Calculated properties

Within DFT-PBEsol, GeO2 (Pna21) (+1% uniaxial strain along [100], other dimensions held) is found to have a min. optical phonon freq. at Γ (imag. as negative) of 85.92 cm⁻¹, a mean clamped-ion dielectric constant of 2.867 and a mean long-wavelength refractive index of 1.693. Measurements on unstrained GeO2 (P42/mnm) find an electronic permittivity of 4.1 (in the basal plane). Measurements on unstrained GeO2 (amorphous) find a refractive index of 1.603 (at 656 nm). orthorhombic Ti₂C (Cmcm) (using the Ti₂O cell parameters) was studied in hybrid DFT (HSE06), where its density of states N(E) averaged over approximately EF ± 0.2 eV equals 0.385 states/eV per atom. tetragonal LuBa₂O₃Br (P4/nmm) was studied in DFT (r2SCAN), where its theoretical min. direct gap equals 3.648 eV. orthorhombic TiS₃ (Cmcm) ((010)-plane biaxial strain: -0.75%) was studied in HSEsol, where its theoretical min. direct gap equals 0.908 eV. Measurements on unstrained TiS3 (P21/m) find a band gap of 1.3 eV. Within DFT (LDA), Cs2KRuH6 (Fm-3m) is found to have a total magnetic moment per atom of 0.1 Bohr magnetons per atom. Within PET-MAD-S 1.6 (machine-learned potential), SrCd4 (I4/mmm) (remark: doubtful: it relaxed to a cell whose proportions differ from the given one's by over 8%; without LO-TO splitting) is found to have a highest optical phonon frequency at Γ of 147 cm⁻¹. Within vdW-DF3-opt1, tetragonal Ca₂Na₂PAs (P4mm) is found to have a volume per atom of 28 Å³ per atom. Within r2SCAN+SOC, tetragonal Ag₂RuSc₂ (I4/mmm) is found to have a density of states N(E) averaged over approximately EF ± 0.2 eV of 0.444 states/eV per atom. Within DFT-PBEsol, tetragonal La₂SrS₂H₄ (I4/mmm) is found to have a reciprocal of the direction-averaged inverse hole effective mass of 0.415 m0, a shear modulus (VRH average) of 44.71 GPa, a polycrystalline Young's modulus (Hill) of 109.8 GPa, an elastic constant C11 of 145.3 GPa and an elastic constant C12 of 46.62 GPa. Within DFT (r2SCAN), AlB2-type HfB₂ (under uniaxial strain of -1% in the [11̄00] direction) is found to have a strain averaged over the two transverse directions of 0.153 %. Within DFT-PBEsol, KRb3Sr4Bi4 (I4mm) (+3.6% biaxial strain in the (001) plane, other dimensions held) is found to have a strain energy Es of 10.70 meV atom⁻¹ and a half-trace of the in-plane stress tensor (compression negative) of 0.960 GPa. Within DFT (r2SCAN), orthorhombic Mo₄W₃Ta (Pmmm) (remark: without LO-TO splitting) is found to have a highest optical phonon frequency at Γ of 270 cm⁻¹. Within DFT (r2SCAN), orthorhombic AlBN₂ (Pmn2₁) (biaxially strained by -1.5% in the (001) plane, cell otherwise fixed) is found to have a theoretical band gap Eg of 5.0 eV. tetragonal Co₂RuScC (P4/mmm) ((001)-plane biaxial strain: +1%) was studied in PBEsol+SOC, where its density of states N(E) averaged over approximately EF ± 0.2 eV equals 0.431 states/eV per atom, its largest local magnetic moment (spin contribution) equals 0.550 Bohr magnetons and its largest orbital moment magnitude on any atom equals 0.007 Bohr magnetons. Within DFT-PBEsol, Al2S2Se (Imm2) is found to have a min. optical phonon freq. at Γ (imag. as negative) of 51.10 cm⁻¹. Ba2Y2O5 (C2/m) was studied in BEEF-vdW, where its polycrystalline transverse sound velocity equals 2.665 km/s and its Debye temperature from elastic constants equals 339.7 K.